Q: What does WC give for the (0001) surface plane of Pt2Au (P-3m1, trigonal) (7.0 Å film) (remark: doubtful: it includes the strain energy of another functional's geometry)?
A: The γ_surf is 1.69 J/m^2.

Q: What does BEEF-vdW give for the point defect Sn_Rh in face-centered cubic rhodium (1 in 27) (remark: doubtful: it includes the strain energy of another functional's geometry)?
A: The energy of substitution is -0.65 eV.

Task: estimate the PBEsol result for the (100) surface plane of Ti2VO6 (Pnnm, orthorhombic) (4.7 Å film).
Answer: γ_surf 0.84 J/m^2

Task: estimate the r²SCAN result for the (100) surface plane of Ca3Ag2 (P4/mbm, tetragonal) (4.0 Å film).
Answer: vacuum work function 2.74 eV

Q: What does PBEsol give for the point defect v_Co (q = 0) in MgCoNi2N (P4/mmm, tetragonal) (30-atom cell, from the pure elements)?
A: The formation enthalpy is 0.52 eV.

Q: What does r²SCAN give for the point defect H_i (q = 0) in NiAgCu2 (I4/mmm, tetragonal) (32-atom cell)?
A: The D(E) averaged from about 0.4 eV below to about 0.4 eV above EF is 0.521 states/eV per atom.

Q: What does HSE06 give for the point defect Li_Mg in MgLa2Pd3As4 (P-4m2, tetragonal) (1 in 4) (remark: doubtful: it includes the strain energy of another functional's geometry)?
A: The energy of substitution is -0.21 eV.

Task: estimate the r²SCAN result for a neutral Li interstitial in HMnNiO3 (Cmc21) (24-atom cell) (remark: doubtful).
Answer: net μ_spin per cell 0.118 μB and largest on-site spin moment 3.792 μB

Task: estimate the r2SCAN-L result for a (010) surface slab of ordered CaGa1.5Al0.5 (about 9 Å thick (on the ordered crystal's own axes)).
Answer: D(E) averaged from about 0.2 eV below to about 0.2 eV above EF 0.528 states/eV per atom

Task: estimate the PBEsol result for ordered Nb3In0.5Ga0.5 (Pm-3, cubic).
Answer: D(E) averaged from about 0.4 eV below to about 0.4 eV above EF 1.277 states/eV per atom and E_mix (ref. Nb3In and Nb3Ga, both Pm-3n) 8.234 meV per atom

Q: What does vdW-DF3-opt2 give for the (010) surface plane of Y6Rh5Pd (Cmmm, orthorhombic) (21.5 Å film) (remark: doubtful: it includes the strain energy of another functional's geometry)?
A: The γ_surf is 1.47 J/m^2.

Task: estimate the r2SCAN+SOC result for TaPd3 (Pmmn).
Answer: formation energy per atom -0.48 eV/atom
Experiment gives TaPd3 (I4/mmm) a formation enthalpy of -144.4 kJ/mol (direct synthesis calorimetry at 1473 K).

Q: What does r²SCAN give for the (110) surface plane of FeZn2 (I4/mmm, tetragonal) (7.3 Å film)?
A: The D(E) averaged from about 0.2 eV below to about 0.2 eV above EF is 0.503 states/eV per atom and the largest on-site spin moment is 2.913 μB.

Task: estimate the MS-B86bl result for the (101) surface plane of Ir8Pt (I4/mmm, tetragonal) (13.9 Å film).
Answer: D(E) averaged from about 0.2 eV below to about 0.2 eV above EF 1.143 states/eV per atom

Q: What does TM give for the point defect Se_Te in beryllium telluride (R-3m, rhombohedral) (1 in 26) (remark: doubtful: it includes the strain energy of another functional's geometry)?
A: The energy of substitution is -0.80 eV.

Task: estimate the r2SCAN+D3(BJ)-ATM result for the point defect Re_In in corundum-type indium oxide (1 in 16) (remark: doubtful: the moment doesn't fit the electron count, so bands are partly filled on this k-mesh).
Answer: net μ_spin per cell 2.963 μB and largest on-site spin moment 1.744 μB

Q: What does HSE06 give for GeBi2Te4 (R-3m, rhombohedral)?
A: The calculated largest Eg near the Fermi energy is 1.077 eV and the calculated E_LUMO − E_HOMO is 1.077 eV.
In the lab, it shows a band gap of 0.2 eV (0 K).

Q: What does r²SCAN give for the (101) surface plane of CaPd2Au4 (I4/mmm, tetragonal) (8.4 Å film)?
A: The γ_surf is 1.18 J/m^2.

Task: estimate the PBEsol result for the point defect Pd_Au (q = 0) (site 2 of 2) in PdAu4Ag5 (P4/mmm, tetragonal) (40-atom cell).
Answer: D(E) averaged from about 0.4 eV below to about 0.4 eV above EF 0.325 states/eV per atom

Task: estimate the HSE06 result for CaTi2Ir2 (I4/mmm, tetragonal).
Answer: D(E) averaged from about 0.4 eV below to about 0.4 eV above EF 0.564 states/eV per atom

Q: What does HSE06 give for the (001) surface plane of Pd2In (Pnma, orthorhombic) (4.1 Å film)?
A: The calculated VBM–CBM gap is 0.00 eV.

Task: estimate the PBEsol result for potassium manganese fluoride (Pnma, orthorhombic) (remark: not the ground state; doubtful: two programs disagree under PBEsol).
Answer: calculated largest Eg near the Fermi energy 1.212 eV and calculated E_LUMO − E_HOMO 1.212 eV

Task: estimate the PBEsol result for MnPd4Pt (C2/m, monoclinic) (remark: not the ground state).
Answer: bulk modulus B0 200 GPa

Task: estimate the TASK result for ordered Ge1.5Si1.5N4 (P-6, hexagonal).
Answer: median of the optical transition energies 11.10 eV

Q: What does HSE03 give for Hf2TiSiC4 (P3m1)?
A: The calculated largest Eg near the Fermi energy is 1.433 eV and the calculated E_LUMO − E_HOMO is 1.433 eV.

Task: estimate the SevenNet-0 (machine-learned potential) result for GdNiGa (P-62m, hexagonal).
Answer: formation energy per atom -0.64 eV/atom

Task: estimate the HSE06 result for the point defect Al_i (q = 0) in MnAl5 (P2_1/m, monoclinic) (36-atom cell).
Answer: D(E) averaged from about 0.4 eV below to about 0.4 eV above EF 0.271 states/eV per atom

Q: What does HSE06+D3(BJ) give for the point defect Sb_Te (site 4 of 4) in TaV3Te8 (P-6m2, hexagonal) (1 in 24)?
A: The largest on-site spin moment is 1.630 μB.

Q: What does PBEsol give for the (10-10) surface plane of La3IrSn3Ge2 (P-62m, hexagonal) (6.6 Å film)?
A: The vacuum work function is 2.66 eV.

Task: estimate the r²SCAN result for the (100) surface plane of Ba2CaB2S6 (C2/m, monoclinic) (5.0 Å film).
Answer: VBM depth below vacuum 4.37 eV

Q: What does PBEsol+DMFT give for HfCr3C2N2 (P-1)?
A: The calculated VBM–CBM gap is 0.00 eV.

Q: What does rigid-ion Morse (force field) give for SrSiO3 (Pna21) (remark: without LO-TO splitting)?
A: The highest Γ-point phonon frequency is 992 cm⁻¹.